Task: estimate the LDA result for CdCl<sub>6</sub>Ge<sub>2</sub> in C2/m (remark: without LO-TO splitting).
Answer: highest optical phonon frequency at Γ 257 cm-1

Q: What does WC give for AuMgRbS<sub>2</sub> in Cmme?
A: The average volume per atom is 25.1 Å^3/atom.

Q: What does HSE06+D3 give for BiBrSe in P2<sub>1</sub>/m?
A: The theoretical lowest direct band-gap energy E<sub>dir</sub> is 2.338 eV.
When BiBrSe (Pnma) is measured, the smallest direct gap is 1.54 eV (film, room-temperature photoluminescence peak).

Q: What does PBEsol give for BrCaI<sub>2</sub>K in P1 ((001) plane strained biaxially by +3%, remaining dimensions unchanged) (remark: without LO-TO splitting)?
A: The highest optical phonon frequency at Γ is 187 cm-1.

Task: estimate the PBEsol result for Cr<sub>4</sub>Ni in Fmmm.
Answer: average volume per atom 11.0 Å^3/atom

Task: estimate the r²SCAN result for wurtzite BeTe ((0001) plane strained biaxially by +2.4%, remaining dimensions unchanged).
Answer: theoretical E<sub>g</sub> 2.59 eV
In the lab, unstrained BeTe (zinc blende, F-43m) shows a band gap of 2.8 eV (300 K, indirect, optical reflection).

Task: estimate the PET-OMAD-S (machine-learned potential) result for Al<sub>2</sub>TiW<sub>5</sub> in P-4m2.
Answer: C44 91.69 GPa, isotropic Poisson ratio (VRH) 0.288, speed of sound (longitudinal, polycrystalline) 5.123 km/s, shear sound speed (polycrystalline) 2.794 km/s and Debye temperature from elastic constants 374.3 K

Task: estimate the PBEsol result for C<sub>2</sub>GaInMn<sub>6</sub> in Fm-3m (uniaxial [001] strain of +2%).
Answer: net magnetization 0.83 μB per atom